First-principles data

With r²SCAN, we obtain for Bi substituting for Ge in pyrochlore Y2Ge2O7 in Fd-3m (1 in 8) a calculated max. energy gap near E_F of 1.752 eV and a calculated energy gap between occupied and unoccupied states of 0.000 eV.
With HSE06@PBE, we obtain for the V_O⁰ defect (site 3 of 6) in La₃O₆Y in P3m1 (supercell size: 30 atoms) a calculated max. energy gap near E_F of 3.696 eV and a calculated energy gap between occupied and unoccupied states of 1.489 eV.
Calculations on the Ru_In defect (next to 3 As and 1 P) in CuPt-ordered AsIn₂P (1 of 14 replaced) with LAK yield a calculated max. energy gap near E_F of 0.879 eV and a calculated energy gap between occupied and unoccupied states of 0.000 eV.
Calculations on Al₂As₄Ga₃InP₂ in P1 with r²SCAN yield a calculated max. energy gap near E_F of 1.557 eV and a calculated energy gap between occupied and unoccupied states of 1.557 eV.
Calculations on the V_Ba⁰ defect in barium calcium tungstate in I4/m (supercell size: 40 atoms) with r²SCAN (remark: doubtful) yield a calculated max. energy gap near E_F of 3.236 eV and a calculated energy gap between occupied and unoccupied states of 0.000 eV. In experiments on undoped Ba2CaWO6 (I4/m), the optical gap is 3.6 eV (at room temperature, from the onset of optical absorption).
Calculations on the Se_Mo⁰ defect (site 2 of 3) in Mo₃Se₈W in Pmm2 (supercell size: 24 atoms) with HSE yield a calculated max. energy gap near E_F of 0.445 eV and a calculated energy gap between occupied and unoccupied states of 0.000 eV.
Calculations on HfO₁₀Zr₄ in I4/m with HSE03 yield a calculated max. energy gap near E_F of 4.732 eV and a calculated energy gap between occupied and unoccupied states of 4.732 eV.
With GGA-PBE, we obtain for the N_O defect (site 1 of 2) in AsClO₄Y₄ in P2/m (dopant: N, 12.5%) (remark: doubtful) a calculated max. energy gap near E_F of 0.768 eV.
Calculations on the In_Ga⁰ defect in AlGaIn₂N₄ in P3m1 (supercell size: 32 atoms) with DFT-LDA yield a calculated max. energy gap near E_F of 0.426 eV and a calculated energy gap between occupied and unoccupied states of 0.426 eV.
With PBEsol+D3(BJ), we obtain for Se substituting for P (site 1 of 5) in Ga6P5As in P3m1 (1 in 15) a calculated max. energy gap near E_F of 0.874 eV and a calculated energy gap between occupied and unoccupied states of 0.000 eV.
With optB88-vdW, we obtain for MoTe₄W in P6̄m2 a calculated max. energy gap near E_F of 0.760 eV and a calculated energy gap between occupied and unoccupied states of 0.760 eV.
With r2SCAN+D3(BJ), we obtain for In₄SSe₂Te in P3m1 a calculated max. energy gap near E_F of 0.619 eV and a calculated energy gap between occupied and unoccupied states of 0.619 eV.
With PBE+rVV10L, we obtain for InGa3Se4 in P3m1 a calculated max. energy gap near E_F of 0.487 eV and a calculated energy gap between occupied and unoccupied states of 0.487 eV.
Calculations on In substituting for Hf in HfZr3O8 in P-4m2 (1 in 4) with GGA-PBEsol yield a calculated max. energy gap near E_F of 3.998 eV and a calculated energy gap between occupied and unoccupied states of 0.000 eV.
With PBE0@PBE, we obtain for Ba₄O₉Ta₂ in P6₃/m a calculated max. energy gap near E_F of 6.497 eV and a calculated energy gap between occupied and unoccupied states of 6.497 eV.
Calculations on a neutral O vacancy (site 1 of 2) in hexagonal WO3 in P6/mmm (24-atom cell) with GGA-PBE (remark: doubtful: the moment doesn't fit the electron count, so bands are partly filled on this k-mesh) yield a calculated max. energy gap near E_F of 0.911 eV and a calculated energy gap between occupied and unoccupied states of 0.000 eV. As measured, WO3 (P6/mmm) has a band gap of 2.81 eV (nanostructure, UV-vis diffuse reflectance).